Simulation summary

We ran DFT-HSE06 on FePO (space group P21/c) (remark: doubtful) and found that its computed Eg is 1.64 eV.

When C1 Cu3 S4 (space group I-42m) (-0.5% uniaxial strain parallel to [001]) is calculated with HISS, the computed Eg is 0.00 eV.

When Al2 As3 In4 Sb3 (space group P-4m2) (ε_biax = -2.4% in the (001) plane) is calculated with DFT (LDA), the computed Eg is 0.00 eV.

We ran DFT-HSE06 on Cs2 I6 Mn1 (space group Fm-3m) and found that its computed Eg is 0.00 eV.

We ran DFT-HSE06 on nickel fluoride (space group Pa-3) (with the lattice vectors of PdF2) and found that its computed Eg is 5.69 eV. Measurements on unstrained NiF2 (P42/mnm) find a band gap of 9.0 eV.

We ran DFT-HSE06 on Pb1 S1 Se1 Zn1 (space group R3m) and found that its computed Eg is 0.93 eV.

When Co1 Nb2 Ru5 Ta2 (space group Cm) (Cm ordering, 80% unlike pairs) is calculated with BEEF-vdW, the computed Eg is 0.00 eV.

We ran PBEsol+DMFT on Co5 Ir2 Ru3 (space group P3m1) and found that its computed Eg is 0.00 eV.

When I4 In1 O12 Rb1 (space group C2) (ε_biax = +1% in the (001) plane) is calculated with M06-HF, the computed Eg is 11.07 eV.

When C5H5N3S (space group P-1) is calculated with DFT (LDA), the computed Eg is 1.78 eV.

When Ag1 Br1 Pb1 Se1 (space group P4/nmm) is calculated with HISS, the computed Eg is 0.00 eV.

We ran HISS on D019 MoCo3 (space group P63/mmc) and found that its computed Eg is 0.00 eV.

When InAl2B2As5 (space group C2) (Cm order with 53% unlike pairs) is calculated with MN15, the computed Eg is 2.22 eV.

We ran ωB97X on C4 Hf1 Si2 Zr1 (space group P3m1) (ε_biax = +1.5% in the (0001) plane) and found that its computed Eg is 6.08 eV.

When La2 Mo1 O6 (space group I-42m) (under 6 GPa) is calculated with r2SCANh, the computed Eg is 4.65 eV. Experiment gives La2 Mo1 O6 (I-42m) at ambient pressure a band gap of 3.65 eV (powder, absorption edge from reflection spectrum).

We ran BLYP on As2 Ca1 Ni2 (space group P4/nmm) and found that its computed Eg is 0.00 eV. When As2 Ca1 Ni2 (I4/mmm) is measured, the band gap is 0 eV (a metal, no gap).

We ran DFT-HSE06 on Cu1 Ga2 Li1 S2 Se2 (space group C2) and found that its computed Eg is 2.58 eV.

We ran mTASK on Pb5 S6 (space group C2/m) and found that its computed Eg is 0.00 eV.

We ran HISS on hexagonal C40 titanium disilicide (ε_biax = +1% in the (10-10) plane) and found that its computed Eg is 0.00 eV. Measurements on unstrained TiSi2 (Fddd) find a band gap of 0 eV (a metal, no gap).

We ran DFT-PBEsol on SiP2O7 (space group P63/m) (+2% biaxial strain in the (0001) plane) and found that its computed Eg is 5.83 eV.

We ran DFT (LDA) on B1 Ga2 In1 Sb4 (space group R3m) and found that its computed Eg is 0.00 eV.

When Cl10 H6 Pb4 Si4 (space group P-1) (-3.6% axial strain along [100] at fixed cross-section) is calculated with B3PW91, the computed Eg is 3.31 eV.

When B2 RuAl (space group Pm-3m) (+0.8% biaxial strain in the (110) plane) is calculated with DFT-r2SCAN, the computed Eg is 0.00 eV. In experiments on unstrained RuAl (Pm-3m), the band gap is 0 eV (metallic, no gap).

When B2 HfRu (space group Pm-3m) (+3% axial strain along [111] at fixed cross-section) is calculated with DFT-PBEsol, the computed Eg is 0.00 eV.

When Hf1 Mg4 Sc6 Zr1 (space group I4/mmm) is calculated with HISS, the computed Eg is 0.00 eV.

We ran DFT-r2SCAN on Au1 Co2 Sn4 (space group R-3m) and found that its computed Eg is 0.00 eV.

When chalcopyrite zinc silicon arsenide (-3.6% (110) biaxial strain, out-of-plane dimension fixed) is calculated with HSEsol, the computed Eg is 1.33 eV. In experiments on unstrained ZnSiAs2 (chalcopyrite, I-42d), the band gap is 1.7 eV (300 K, direct).

We ran HISS on C10H18Br2N4S2Sn (space group P-1) (+2.4% uniaxial strain along [010]) (remark: doubtful: the cells may differ in a second way, such as a distortion that only some of them made, so their differences needn't come from the stated change) and found that its computed Eg is 4.98 eV.

We ran DFT (LDA) on Bi1 O2 Y2 (space group I4/mmm) (under 7.5 GPa) and found that its computed Eg is 0.00 eV. Experiment gives Bi1 O2 Y2 (I4/mmm) at ambient pressure a band gap of 0 eV (a metal, no gap).

When Cs2 Sc1 Se4 Y1 (space group P-3m1) (+3.6% (11-20) biaxial strain, out-of-plane dimension fixed) is calculated with DFT (LDA), the computed Eg is 1.41 eV.

We ran GW (G₀W₀@HSE06) on Ba1 Cs2 Pb2 Te4 (space group C2/m) (under +1.2% shear between [001] and [010]) and found that its computed Eg is 1.68 eV.

When Nb5Mo4 (space group P-3m1) is calculated with WC, the computed Eg is 0.00 eV.